{"formula": "Hf₂SnSSe₅", "sg": "P3m1", "case": "ε_[11-20] = +1.6%, uniaxial", "xc": "r2SCAN+D3(BJ)", "volume per atom [A^3/atom]": 25.4}
{"formula": "InGaAlBSb₄", "sg": "I-4", "xc": "DFT-PBEsol", "formation energy per atom [eV per atom]": 0.09}
{"formula": "tetragonal double perovskite barium yttrium tantalate", "xc": "DD-r2SCANH", "theoretical E_gap [eV]": 6.09, "lab value": "Ba2YTaO6 (Fm-3m): band gap 4.6 eV (powder, diffuse reflectance)"}
{"formula": "TlO₃Cl", "sg": "R3m", "xc": "RPA@r2SCAN", "formation energy per atom [eV per atom]": -0.27, "lab value": "TlO3Cl (phase not stated): formation enthalpy -134 kJ/mol, or -0.278 eV/atom (298 K)"}
{"formula": "HgGeS", "sg": "P3m1", "xc": "DFT (LDA)", "remark": "doubtful: it relaxed to a cell whose proportions differ from the given one's by over 8%", "volume per atom [A^3/atom]": 22.1}
{"formula": "CsK₂OCl", "sg": "P4/mbm", "xc": "DFT-r2SCAN", "remark": "without LO-TO splitting", "highest-frequency Γ mode without LO–TO splitting [cm^-1]": 274}
{"formula": "NaGaH₂", "sg": "Cmcm", "xc": "DFT-HSE06", "theoretical min. direct gap [eV]": 1.973}
{"formula": "macedonite (lead(II) titanate)", "case": "shear strain of +0.75% between the [001] and [100] directions", "xc": "DFT-PBEsol", "remark": "doubtful: two programs disagree under PBEsol", "static k value": 61.9, "lab value": "unstrained PbTiO3 (tetragonal perovskite, P4mm): static permittivity 200 (298 K)"}
{"formula": "Ba₂MgAl₂As₄", "sg": "C2/m", "xc": "AM05", "remark": "doubtful: it includes the strain energy of another functional's geometry", "formation energy per atom [eV per atom]": -0.78}
{"formula": "Mg₂Cd₃SSe₄", "sg": "R3m", "case": "-1.5% equibiaxial strain in (0001)", "xc": "DFT-r2SCAN", "static k value": 8.2}
{"formula": "ScZrO", "sg": "P4/nmm", "xc": "optB86b-vdW", "formation energy per atom [eV per atom]": -2.11}
{"formula": "Hf2WN3", "sg": "I4/mmm", "xc": "DFT (LDA)", "theoretical E_gap [eV]": 0.00}
{"formula": "NaAlPoTe", "sg": "Ima2", "xc": "DFT-r2SCAN", "remark": "doubtful", "hole conductivity effective mass (directional harmonic mean) [m_0]": 0.659}
{"formula": "Hf₂BC", "sg": "Amm2", "xc": "DFT-PBEsol", "remark": "without LO-TO splitting", "highest-frequency Γ mode without LO–TO splitting [cm^-1]": 573}
{"formula": "Ti₂Ni₂Si", "sg": "Immm", "xc": "DFT-HSE06", "remark": "doubtful: it includes the strain energy of another functional's geometry", "formation energy per atom [eV per atom]": -0.57}
{"formula": "GaAlN₂", "sg": "R3m", "case": "4 GPa", "xc": "N12", "volume per atom [A^3/atom]": 10.5}
{"formula": "Mn₂CoIn", "sg": "F-43m", "case": "-1.5% equibiaxial strain in (111)", "xc": "PBEsol+SOC", "remark": "not the ground state", "theoretical E_gap [eV]": 0.00}
{"formula": "MnP-type palladium monosilicide", "xc": "PET-OMAD-S (machine-learned potential)", "volume per atom [A^3/atom]": 14.5, "lab value": "volume 14.65 Å³/atom (diffraction)"}
{"formula": "LaFeAl₄Ge₂", "sg": "R-3m", "xc": "DFT-PBEsol", "volume per atom [A^3/atom]": 19.2}
{"formula": "NbPtGe", "sg": "P63mc", "xc": "DFT-HSE06", "volume per atom [A^3/atom]": 16.0}
{"formula": "gold (Au)", "xc": "DFT-HSE06", "volume per atom [A^3/atom]": 17.6, "lab value": "volume 16.96 Å³/atom (diffraction)"}
{"formula": "Ba₂MgInZn₂Ga₄", "sg": "C222", "xc": "DFT-r2SCAN", "remark": "doubtful", "near-Fermi-level density of states (DOS, window half-width ≈ 0.2 eV) [states/eV per atom]": 0.398}
{"formula": "Ti3Mg5", "sg": "Pmmm", "xc": "DFT-r2SCAN", "remark": "without LO-TO splitting", "highest-frequency Γ mode without LO–TO splitting [cm^-1]": 303}
{"formula": "SrAg₄Sb₂", "sg": "R-3m", "case": "uniaxially strained by +3% along [11-20], zero transverse strain", "xc": "DFT-HSE06", "theoretical E_gap [eV]": 0.00}
{"formula": "Zr₃Ti₃Al₂Si", "sg": "P-62m", "xc": "PET-OMAD-S (machine-learned potential)", "volume per atom [A^3/atom]": 18.2}
{"formula": "Mg₃ZnO₂S₂", "sg": "C2", "xc": "rMS-RPBEl", "remark": "doubtful: it includes the strain energy of another functional's geometry", "energy of mixing ΔE_mix (reference states: Zn₂OS and Mg₂OS, both in space group I-42d) [meV per atom]": -4.539}
{"formula": "LaAg₂InO₄", "sg": "P-3m1", "xc": "DFT-HSE06", "formation energy per atom [eV per atom]": -1.57}
{"formula": "Ga₃VO₇", "sg": "R3m", "case": "+1% equibiaxial strain in (11-20)", "xc": "DFT-r2SCAN", "static k value": 10.0}
{"formula": "InGaAsSb", "sg": "Pmm2", "case": "ε_[100] = -4.5%, uniaxial", "xc": "MACE-MPA-0+D3(BJ) (machine-learned potential)", "volume per atom [A^3/atom]": 28.0}
{"formula": "CuHSe", "sg": "P-1", "xc": "SCAN+rVV10", "theoretical E_gap [eV]": 0.00}
{"formula": "SrAg2GeS4", "sg": "I222", "xc": "DFT-r2SCAN", "remark": "without LO-TO splitting", "highest-frequency Γ mode without LO–TO splitting [cm^-1]": 389}
{"formula": "Ga5AlN6", "sg": "P31m", "xc": "PET-OMat-S+D3(BJ) (machine-learned potential)", "formation energy per atom [eV per atom]": -0.77}